Computed values

SCAN+rVV10 run on SrNbNO2 [P4mm] finished: ΔE_f = -2.64 eV per atom
DFT (LDA) run on TiRuGe [P-62m] (remark: doubtful: it includes the strain energy of another functional's geometry) finished: ΔE_f = -0.66 eV per atom
DFT (PBEsol) run on Ta2NbWCu2 [Cmmm] (remark: without LO-TO splitting) finished: highest-frequency Γ mode without LO–TO splitting = 240 1/cm
hybrid DFT (HSE06) run on Ba4Ge3O10 [I4/mmm], -1.5% uniaxial strain parallel to [110] finished: computed min. direct gap = 2.311 eV, E(ε) − E(0) = 2.470 meV per atom, uniaxial stress (tension positive) = -4.098 GPa
PET-OMat-S (machine-learned potential) run on ordered AlP0.125As0.75Sb0.125 [R3m] finished: average volume per atom = 24.0 Å³/atom
DFT (PBEsol) run on Ru3Si [Fm-3m] finished: magnetic moment per atom = 0.39 μ_B/atom
DFT (LDA) run on InSc2Zr [P4/mmm] finished: average DOS within approximately ±0.2 eV of the Fermi level = 1.017 states/eV per atom, average v_F = 2.787 10⁵ m/s
r2SCAN+D4 run on AgCd2AlS4 [I-42m] finished: average volume per atom = 23.0 Å³/atom
DFT (PBEsol) run on BaSrPtZn [R3m] finished: bulk elastic modulus = 23 GPa
PET-OMat-S+D3(BJ) (machine-learned potential) run on Sc4In3N7 [R3m] finished: bulk elastic modulus = 189 GPa
DFT (r2SCAN) run on ordered Ga0.5Al0.5P [P-4m2], P = 4.5 GPa finished: ΔV/V = -4.467 %
hybrid DFT (HSE06) run on Tl3ClBr2 [P-3m1] finished: computed band-gap energy = 3.06 eV
DFT (PBEsol) run on La4Ni2Zn2BC [I4/mmm] (remark: without LO-TO splitting) finished: highest-frequency Γ mode without LO–TO splitting = 779 1/cm
PET-OMat-S (machine-learned potential) run on Na2CaMgAs2 [P-4m2] finished: wavenumber of the lowest-lying optical phonon at the Brillouin zone centre (negative if imaginary) = 18.50 1/cm
SCAN+rVV10 run on Ga3AlN3As [P3m1] finished: ΔE_f = -0.42 eV per atom
DFT (LDA) run on ordered MgSn0.5Si0.5N2 [I-4] finished: CBM effective mass = 0.28 m₀
DFT (PBEsol) run on MoRuNiAl [F-43m] finished: ΔE_f = -0.20 eV per atom
DFT (PBEsol) run on Hf2NbSi [P4/mmm] finished: elastic tensor component C13 = 98.03 GPa, elastic tensor component C33 = 239.3 GPa, elastic tensor component C44 = 74.31 GPa, directionally averaged bare plasma frequency = 4.302 eV, in-plane Drude plasma frequency = 4.660 eV, bulk resistivity × MFP, directional mean = 11.63 10⁻¹⁶ Ω m²
DFT (r2SCAN) run on ordered ZrTa1.5Nb1.5O6 [P1] finished: harmonic mean of the directional hole effective masses = 2.600 m₀, maximum zone-centre phonon frequency ω_max of the modelled cell = 778.5 1/cm, E_mix (ref. ZrNb3O6 and ZrTa3O6, both R-3) = -3.902 meV per atom
DFT (r2SCAN) run on TeSeO4 [C222_1] finished: ΔE_f = -0.84 eV per atom
DFT (r2SCAN) run on Ni5PtB6 [Cm] finished: ΔE_f = -0.11 eV per atom
hybrid DFT (HSE06) run on SrSe2 [C2/c] finished: computed min. direct gap = 1.543 eV
DFT (PBEsol) run on TiP-type ZrAs [P6_3/mmc] finished: average volume per atom = 19.9 Å³/atom; vs experiment: volume 20.16 Å³/atom (diffraction)
DFT (PBEsol) run on LiSnBi [R-3m] finished: computed band-gap energy = 0.00 eV